* TiCo in Pm-3m, +1.5% (001) biaxial strain: r²SCAN electronic DOS in a window of about ±0.2 eV centered on the Fermi energy 0.601 states/eV per atom, average Fermi velocity 4.129 10⁵ m/s, spin polarisation near the Fermi level 64.56 %, highest spin moment of any atom 1.405 μ_B, ΔE vs. the undeformed cell 5.090 meV per atom, avg. in-plane stress (+ = tension) 4.396 GPa
* ordered In0.5Ga0.5S0.5Se0.5 in Pm: PBE+D3(BJ) electron band mass 0.12 m_0
* ordered AuBr0.5I0.5 in R3m: B3LYP calculated smallest direct gap 0.743 eV
* HfWO5 in I4mm, at 12 GPa: HSE06@PBE calculated energy band gap 3.6 eV
* ordered Cs0.5Rb0.5Cl4 in Pc, -1.5% (100) biaxial strain: HSE06@PBE calculated energy band gap 3.8 eV
* BaNbAg2Sb4 in P4mm: GGA-PBEsol volume per atom 26 Å^3/atom
* CdSnO2 in P4/nmm, on the lattice of MgSnO2: PBE+D3(BJ) directional harmonic mean hole mass ⟨1/m_h*⟩⁻¹ 0.465 m_0
* Sc5InN6 in C2/m: r²SCAN directional harmonic mean hole mass ⟨1/m_h*⟩⁻¹ 0.417 m_0
* Ru2RhNiAl4 in R-3m: PW91 electronic DOS in a window of about ±0.2 eV centered on the Fermi energy 0.195 states/eV per atom
* W2RuIrO8 in Cmm2: GGA-PBEsol volume per atom 11 Å^3/atom
* PtCo3SiS2 in R-3m, at 5 GPa: GGA-PBEsol volume per atom 13 Å^3/atom
* CuAlCr4S8 in F-43m, 12 GPa: TASK highest spin moment of any atom 2.972 μ_B [measured: CuAlCr4S8 (F-43m) at ambient pressure: ordered moment 2.2 μB (for Cr, 2 K, powder neutron diffraction)]